formula	symmetry	system	functional	calculated band gap [eV]	expt.
HfSiC2	R3m, No. 160	uniaxial [0001] strain of +1%	HSE06@PBE	2.07	-
TaWSi	P3m1, No. 156	at the lattice parameters of TaNbSi	DFT (PBE)	0.00	-
ZnSiO3	R-3c, No. 167	-	DFT-LDA	2.46	-
rock salt NaF	-	-	r²SCAN+D4	7.44	band gap = 11.0 eV
BGaP2	R3m, No. 160	-	DFT (PBEsol)	0.30	-
cubic Li3Sb	-	-	DFT (PBEsol)	0.71	band gap = 1.25 eV (β)
CdAl2O4	Fd-3m, No. 227	at the lattice parameters of ZnAl2O4	WC	3.25	-
rock salt SrO	Fm-3m, No. 225	-	GW (G₀W₀@PBE)	4.90	band gap = 5.7 eV
B3 AlP	-	+0.8% biaxial strain parallel to (110)	GW (G₀W₀@LDA)	2.32	unstrained AlP (zincblende, F-43m): band gap = 2.45 eV (298 K, indirect)
cubic SrF2	Fm-3m	+1.5% biaxial strain in the (110) plane	HSE06@PBE	8.99	-
Rb2NaInF6	Fm-3m, No. 225	-	DFT (r2SCAN)	6.44	-
TiGa3	P4/mmm	-	DFT (PBEsol)	0.00	TiGa3 (tetragonal, I4/mmm): band gap = 0 eV (a metal, no gap)